Computed values

* In<sub>2</sub>Al<sub>2</sub>PSb<sub>3</sub> [#99]: DFT-PBEsol E<sub>form</sub> 0.04 eV/atom
* TiVMn4 [P-3m1]: SevenNet-0 (machine-learned potential) (remark: without LO-TO splitting) highest-frequency Γ mode without LO–TO splitting 347 1/cm
* B8 BaO, (10-10) in-plane biaxial strain of -3%: hybrid DFT (HSE06) calculated electronic band gap 3.76 eV [lab value: unstrained BaO (Fm-3m): band gap 4.2 eV (single crystal)]
* Mo<sub>4</sub>Ru<sub>6</sub>CoNi [#8], uniaxially strained by +0.75% along [001]: PET-OMAD-S (machine-learned potential) strain energy E<sub>s</sub> 0.547 meV atom⁻¹, axial stress under uniaxial loading (tensile positive) 1.759 GPa
* YTaN<sub>2</sub>O [#99], external pressure of 10 GPa: HSE12s+SOC CBM effective mass 0.24 mₑ
* LiLa2RuO6 [P21/c]: TM maximum site-projected spin moment 1.922 μ_B, 50th-percentile optical transition energy 6.067 eV [lab value: ordered moment 2.2 μB (for Ru, give or take 0.2, by neutron diffraction)]
* In<sub>2</sub>Ga<sub>2</sub>NAs<sub>3</sub> [#156]: SevenNet-l3i5 (machine-learned potential) minimum optical phonon frequency ω<sub>min</sub> at the Γ point (imaginary modes negative) 23.44 1/cm
* W2VSnS8 [Imm2], -0.75% biaxial strain in the (010) plane: rVV10 mean atomic volume 19.4 Å^3/atom